Computed values

La4SnPbO10 [P2/m] (+4.5% uniaxial strain along [010]) was studied in HSE, where its lattice constant a equals 6.496 Å, its lattice constant b equals 3.569 Å, its lattice constant c equals 9.631 Å, its density equals 7.745 g/cm³, its mean distance to the nearest neighbour equals 2.247 Å and its shortest distance from Sn to its first shell of neighbours equals 2.027 Å.
Within GGA-PBEsol, NbCo2 intermetallic [P6_3/mmc] is found to have a lattice constant a of 4.712 Å, a lattice constant c of 7.651 Å, a density of 9.518 g/cm³, a mean distance to the nearest neighbour of 2.475 Å, a shortest distance from Co to its first shell of neighbours of 2.332 Å and a longest distance from Co to its first shell of neighbours of 2.379 Å.
SnSi4C3Ge2 [Imm2] (+1% isotropic strain within the (100) plane) was studied in r²SCAN+rVV10, where its lattice constant a equals 3.105 Å, its lattice constant b equals 3.258 Å, its lattice constant c equals 32.11 Å, its density equals 4.216 g/cm³, its mean distance to the nearest neighbour equals 2.031 Å and its shortest distance from Si to its first shell of neighbours equals 1.804 Å.
Fe2Co3Ga intermetallic [P-3m1] (+3% isotropic strain within the (0001) plane) was studied in GGA-PBEsol, where its lattice constant a equals 4.092 Å, its lattice constant c equals 9.614 Å, its density equals 8.533 g/cm³, its mean distance to the nearest neighbour equals 2.384 Å, its shortest distance from Co to its first shell of neighbours equals 2.364 Å and its longest distance from Co to its first shell of neighbours equals 2.856 Å.
Within HSE06+D3, CdSn3O4 (cadmium tin oxide) [I4mm] (under 2 GPa pressure) is found to have a lattice constant a of 5.331 Å, a lattice constant c of 9.021 Å, a density of 6.898 g/cm³, a mean distance to the nearest neighbour of 2.174 Å, a shortest distance from Cd to its first shell of neighbours of 2.259 Å and a longest distance from Cd to its first shell of neighbours of 2.259 Å.
Within HSE, Bi2SO5 [Cm] (under 5 GPa pressure) is found to have a lattice constant a of 5.799 Å, a lattice constant b of 5.751 Å, a lattice constant c of 6.849 Å, a density of 8.239 g/cm³ and a mean distance to the nearest neighbour of 1.847 Å.
When HfS3 (P21/m) is measured, a = 5.092, b = 3.595, c = 8.967 Å (diffraction, on the paper's own axes) and the density is 5.7 g/cm³. hafnium trisulfide (HfS3) [P2_1/m] was studied in HSE06+D3, where its lattice constant a equals 5.079 Å, its lattice constant b equals 3.577 Å, its lattice constant c equals 9.124 Å, its density equals 5.542 g/cm³, its mean distance to the nearest neighbour equals 2.312 Å and its β of the conventional cell equals 96.83 °.
Ca2MnO3 [Immm] (+3.6% uniaxial strain along [010]) was studied in r²SCAN, where its lattice constant a equals 3.274 Å, its lattice constant b equals 4.888 Å, its lattice constant c equals 9.801 Å, its density equals 3.877 g/cm³, its mean distance to the nearest neighbour equals 2.274 Å and its shortest distance from O to its first shell of neighbours equals 2.243 Å.
Within HSE06+D3, C3Se8 [P-1] (under 1 GPa pressure) is found to have a lattice constant a of 4.490 Å, a lattice constant b of 9.521 Å, a lattice constant c of 12.31 Å, a density of 4.352 g/cm³, a mean distance to the nearest neighbour of 1.893 Å and a mean distance from the Se site to its first shell of neighbours of 2.086 Å.
Within GGA-PBEsol, KNbS3 (potassium niobium sulfide) [Amm2] (-2.4% strain applied along the [001] axis) is found to have a lattice constant a of 4.684 Å, a lattice constant b of 6.912 Å, a lattice constant c of 7.002 Å, a density of 3.343 g/cm³, a mean distance to the nearest neighbour of 2.475 Å and a longest distance from Nb to its first shell of neighbours of 2.428 Å.
Within r²SCAN, Pt2NiAl4 [R-3m] is found to have a lattice constant a of 4.192 Å, a lattice constant c of 20.38 Å, a density of 8.942 g/cm³ and a mean distance to the nearest neighbour of 2.538 Å.
As measured, unstrained AmOCl (P4/nmm) has a = 4 Å. As measured, unstrained AmOCl (tetragonal, P4/nmm) has a density of 8.96 g/cm³ (298 K). Within GGA-PBEsol, americium oxychloride (AmOCl) [P4/nmm] (+2.25% strain applied along the [110] axis) is found to have a lattice constant a of 3.989 Å, a lattice constant c of 6.589 Å, a density of 9.328 g/cm³, a mean distance to the nearest neighbour of 2.533 Å, a shortest distance from O to its first shell of neighbours of 2.302 Å and a longest distance from O to its first shell of neighbours of 2.302 Å.
AuPd2CuSn2 intermetallic [P3m1] (+1% strain applied along the [1-100] axis) was studied in r²SCAN, where its lattice constant a equals 4.554 Å, its lattice constant c equals 5.754 Å, its density equals 11.57 g/cm³, its mean distance to the nearest neighbour equals 2.681 Å, its longest distance from Cu to its first shell of neighbours equals 3.527 Å and its mean transverse strain equals -0.503 %.
CuPTe3 [P4_2/mnm] (-1.5% isotropic strain within the (001) plane) was studied in r²SCAN, where its lattice constant a equals 5.575 Å, its lattice constant c equals 17.64 Å, its density equals 5.783 g/cm³, its mean distance to the nearest neighbour equals 2.538 Å, its shortest distance from Te to its first shell of neighbours equals 2.514 Å and its longest distance from Te to its first shell of neighbours equals 2.669 Å.
Within r²SCAN+D3(BJ), In2AlGaSe6 (indium aluminum gallium selenide) [R3m] is found to have a lattice constant a of 3.917 Å, a lattice constant c of 57.38 Å, a density of 5.228 g/cm³, a mean distance to the nearest neighbour of 2.488 Å, a shortest distance from Ga to its first shell of neighbours of 2.341 Å and a longest distance from Ga to its first shell of neighbours of 2.489 Å.
Within r²SCAN, FeBiO4 (iron bismuth oxide) [I4_1/a] (under 6 GPa pressure) is found to have a lattice constant a of 5.051 Å, a lattice constant c of 10.96 Å, a density of 7.807 g/cm³, a mean distance to the nearest neighbour of 1.832 Å, a shortest distance from Fe to its first shell of neighbours of 1.753 Å and a longest distance from Fe to its first shell of neighbours of 1.753 Å.